Computed values

Calculations on CdAgLi2 (space group F-43m, #216) with PET-OMat-S (machine-learned potential) yield a volume of 18 Å³/atom.
Calculations on BiAl2Ni4Sb (space group Pm, #6) (+0.5% [001] uniaxial strain) with AM05 yield a volume of 15 Å³/atom.
Calculations on Mo2W2TiHf (space group Imm2, #44) ((001) plane strained biaxially by -1%) with SevenNet-l3i5 (machine-learned potential) yield a volume of 18 Å³/atom.
Calculations on Ni3CoGeSi3 (space group Pm, #6) (at 3 GPa) with PBEsol yield a volume of 12 Å³/atom.
As measured, unstrained SiC (R3m) has a volume of 10.33 Å³/atom (diffraction). Calculations on 4H-SiC (space group P63mc) (+2.4% biaxial strain in the (0001) plane) with PET-OMAD-S (machine-learned potential) yield a volume of 11 Å³/atom.
Calculations on MoNbN2 (space group Imm2, #44) ((001) plane strained biaxially by +1.5%) with MACE-MPA-0 (machine-learned potential) yield a volume of 11 Å³/atom.
Calculations on hexagonal NiMnGe ((0001) plane strained biaxially by -3%) with SevenNet-l3i5 (machine-learned potential) yield a volume of 12 Å³/atom.
Calculations on SnSi3O8 (space group Imm2, #44) with PBEsol yield a volume of 9 Å³/atom.